Calculated properties

Within DFT (PBEsol), KBi4O6I (P6/mmm) (remark: doubtful) is found to have a hole mass (harmonic mean over directions) of 1.572 m_e.

Na3LiS6 (Cm) was studied in DFT (PBE) (remark: doubtful), where its hole mass (harmonic mean over directions) equals 1.647 m_e.

Ga2AlInO6 (R3) was studied in DFT (r2SCAN), where its hole mass (harmonic mean over directions) equals 1.702 m_e and its energy of mixing from GaAlO3 and GaInO3 in the R32 structure equals 4.769 meV/atom.

HfSnGeSi3N8 (Pm) was studied in DFT (PBE) (remark: doubtful), where its hole mass (harmonic mean over directions) equals 1.348 m_e.

Mg2Zn3CdO6 (Cm) was studied in DFT (r2SCAN) (remark: doubtful), where its hole mass (harmonic mean over directions) equals 0.740 m_e.

Within PBE+D3(BJ), In2SeS (R3m) is found to have a hole mass (harmonic mean over directions) of 0.209 m_e, a shear modulus (Hill average) of 15.94 GPa, a Young's modulus (Hill average) of 40.28 GPa, an elastic constant C11 of 69.51 GPa and an elastic constant C12 of 22.44 GPa.

Mg2Zn2SSeTe2 (Pm) was studied in DFT (PBEsol), where its hole mass (harmonic mean over directions) equals 0.393 m_e and its energy of mixing from Mg4SSeTe2 and Zn4SSeTe2 in the Pm structure equals 26.73 meV/atom.

Within r2SCAN+D3(BJ), a sheet of γ-GaSe (R3m) (2 layers) is found to have a hole mass (harmonic mean over directions) of 2.889 m_e.

In4P3Sb (P-43m) was studied in LAK, where its hole mass (harmonic mean over directions) equals 0.132 m_e.

Within TPSS, Al3In3WO12 (R3) is found to have a hole mass (harmonic mean over directions) of 6.785 m_e.

Bi2Sb2S3TeSe2 (Cm) was studied in PBE+D3(BJ), where its hole mass (harmonic mean over directions) equals 0.288 m_e and its energy of mixing from Bi2Sb2S3Te3 and Bi2Sb2S3Se3 in the Cm structure equals 5.885 meV/atom.

Within DFT-LDA, a sheet of Sn2SSe (Amm2) (2-layer slab) (remark: doubtful) is found to have a hole mass (harmonic mean over directions) of 0.125 m_e.

A sheet of As2Se3 (C2/m) (1-layer slab) was studied in PBE+D3, where its hole mass (harmonic mean over directions) equals 0.443 m_e.

Hf4S4TeSe3 (P1) was studied in PBE+D3(BJ) (remark: doubtful: it relaxed to a cell whose proportions differ from the given one's by over 8%), where its hole mass (harmonic mean over directions) equals 0.291 m_e and its energy of mixing from HfSSe and HfSTe in the C2/m structure equals 5.467 meV/atom.

A sheet of HfZrS4 (P2/m) (3-layer slab) was studied in vdW-DF-cx, where its hole mass (harmonic mean over directions) equals 0.253 m_e.

Within DFT (PBEsol), SnSiGeC3 (Cm) is found to have a hole mass (harmonic mean over directions) of 0.427 m_e, a shear modulus (Hill average) of 126.2 GPa, a Young's modulus (Hill average) of 305.2 GPa and an energy of mixing from SnSi2C3 and SnGe2C3 in the P3m1 structure of -1.806 meV/atom.

Cd6S3TeSe2 (P31m) was studied in DFT (r2SCAN), where its hole mass (harmonic mean over directions) equals 0.299 m_e.

Within PBEsol+D3, Sr2H2BrCl (P4mm) is found to have a hole mass (harmonic mean over directions) of 0.776 m_e and an energy of mixing from SrHBr and SrHCl in the P4/nmm structure of 6.111 meV/atom.

Within rev-vdW-DF2, a sheet of Ni2Cl3Br (C2/m) (2 layers) is found to have a hole mass (harmonic mean over directions) of 0.919 m_e and a largest spin moment on one atom of 1.425 μB.

WS2 (P63/mmc) was studied in rev-vdW-DF2, where its hole mass (harmonic mean over directions) equals 0.677 m_e. Measurements on WS2 (single layer, P63/mmc) find a hole mass of 0.4 m_e (monolayer, film, 110 K, ARPES).

Within DFT (PBE), CaCd3C4O12 (P-1) (remark: doubtful) is found to have a hole mass (harmonic mean over directions) of 3.343 m_e.

Within GLLB-SC, Mg6SeS5 (P31m) is found to have a hole mass (harmonic mean over directions) of 0.794 m_e.

Ti2NiPtSi2 (P-4m2) was studied in TASK, where its hole mass (harmonic mean over directions) equals 0.800 m_e.

Within mBJ, PbScAlSnO6 (R3) is found to have a hole mass (harmonic mean over directions) of 2.109 m_e.

Within WC, Cd2ZnTe3 (C2) is found to have a hole mass (harmonic mean over directions) of 0.173 m_e.

Within SCAN, Ge4Te3Se (R3m) is found to have a hole mass (harmonic mean over directions) of 0.078 m_e.

Ge2Sb4SeTe7 (Cm) was studied in GLLB-SC, where its hole mass (harmonic mean over directions) equals 0.300 m_e.

TaAsO5 (C2/c) was studied in DFT (r2SCAN) (remark: doubtful), where its hole mass (harmonic mean over directions) equals 3.151 m_e.

Na4MgCdCl8 (P2/m) was studied in DFT-LDA, where its hole mass (harmonic mean over directions) equals 1.494 m_e.

Within r2SCAN+rVV10, Sn2ZrTiO6 (R3m) is found to have a hole mass (harmonic mean over directions) of 0.726 m_e, a shear modulus (Hill average) of 45.19 GPa, a Young's modulus (Hill average) of 121.2 GPa, an elastic constant C11 of 243.7 GPa, an elastic constant C12 of 125.3 GPa and an elastic constant C13 of 71.23 GPa.

Within PBEsol+D3, As4S4TeSe (Imm2) (remark: doubtful: it relaxed to a cell whose proportions differ from the given one's by over 8%) is found to have a hole mass (harmonic mean over directions) of 0.424 m_e and an energy of mixing from As2S2Te and As2S2Se in the I41md structure of 3.717 meV/atom.

Within r2SCAN+rVV10, InGaSSe (R3m) is found to have a hole mass (harmonic mean over directions) of 0.287 m_e.